Simulation summary

the learned potential PET-MAD, at its own relaxed structure and not DFT's gives cubic Hf6Ir16Be7 (space group Fm-3m) a MLIP-relaxed volume of 14.26 Å³/atom, a formation energy ΔEf with structures relaxed and evaluated by a machine-learned interatomic potential of -0.694 eV per atom and an energy relative to competing phases from a machine-learning potential at its own optimized geometries of 157 meV atom⁻¹.

PBE0 predicts that RbSiF5 (space group Pc) has a calculated energy band gap of 10.3 eV.

r²SCAN gives monoclinic SrP2O6 (space group Cc) a volume of 14 Å³/atom. Measurements on SrP2O6 (P21/c) find a volume of 13.76 Å³/atom (diffraction).

PBE predicts that RbCu2TaTe4 (space group Ama2) has a magnetic moment of 0.0 μB per atom.

r²SCAN predicts that tetragonal Na4OI2 (space group I4/mmm) has a formation enthalpy of -1.5 eV per atom.

r2SCAN+U gives O3-LiFeO2 a maximum local magnetic moment of 3.80 μB, a saturation magnetic polarisation Js of 0.00 T and an energetic preference for ferromagnetism over the lowest-lying alternative ordering of -79 meV per magnetic atom. When LiFeO2 (tetragonal, I41/amd) is measured, the ordered moment is 4.5 μB (for Fe, 77 K).

HSE06 predicts that beta-Ag2Te has a calculated energy band gap of 0.0 eV. Experiment gives Ag2Te (P21/c) a band gap of 0.06 eV.

r²SCAN predicts that cubic Cu3MnFeS4 (space group F-43m) has a magnetic moment of 0.0 μB per atom.

r2SCAN+rVV10 predicts that orthorhombic MgRuBr4 (space group Fdd2) has a magnetic moment of 0.0 μB per atom.

r²SCAN predicts that V2SbS4Cl3 (space group P3) has a volume of 25 Å³/atom.

PBEsol+DMFT at 600 K with U = 12 eV gives monoclinic La2NiGaO6 (space group P21/c) (u: 12.0, double counting: following, kelvin: 600) a magnetic-ion character at the poorer band edge in DMFT, set to 0 if gapless or if a wide band determines the gap of 0.0 %.

AFQMC on cohesion (against r2SCAN+rVV10) predicts that monoclinic KAs2 (space group C2/m) has a cohesive energy correction ΔE_coh from AFQMC of -0.10 eV per atom.

r2SCAN+U predicts that monoclinic TlVF4 (space group P21/m) has a calculated energy band gap of 1.7 eV.

r²SCAN gives trigonal NaTlF4 (space group P3) a magnetic moment of 0.0 μB per atom.

r2SCAN+D4 predicts that monoclinic LiBr·H2O (space group P2) has a formation enthalpy of -1.3 eV per atom. When LiH2BrO (Cmcm) is measured, the formation enthalpy is -662.4 kJ/mol (powder, 298.15 K, National Bureau of Standards evaluation of thermochemical measurements).

r2SCANh gives tetragonal Cu2BeSiTe4 (space group I-42m) a formation enthalpy of -0.2 eV per atom.

r²SCAN gives monoclinic CsCuFe2S4 (space group Cm) a calculated energy band gap of 0.8 eV.

r2SCAN+U gives CsMn2GaO6 (space group Cmcm) a formation enthalpy of -2.0 eV per atom.

PBE+U gives orthorhombic CsNiO2 (space group Cmce) a volume of 20 Å³/atom.

PBE gives monoclinic Pt5P2 (space group C2/c) a crystallographic density Dx of 14.19 g/cm3, an energy above the convex hull of competing phases of 126 meV atom⁻¹, an E_coh of 5.22 eV per atom and a D(EF) of 0.53 per eV per atom.

r²SCAN gives TlSe-type InGaSe2 a formation enthalpy of -0.6 eV per atom.

HSE06 gives monoclinic Bi2Be2O5 (space group C2/c) a calculated Eg^dir of 3.81 eV, a crystallographic density Dx of 8.12 g/cm3 and an energy above the convex hull of competing phases of 112 meV atom⁻¹.

r2SCAN+U linear response predicts that rhombohedral FeMoCl6 (space group R3) (transition: Curie) has a TC^MFA (linear response) of 455 K, a θCW (linear response) of -436 K and a magnon bandwidth from linear-response theory of 74 meV.

r2SCAN+U gives rhombohedral RuMoCl6 (space group R3) a formation enthalpy of -1.0 eV per atom.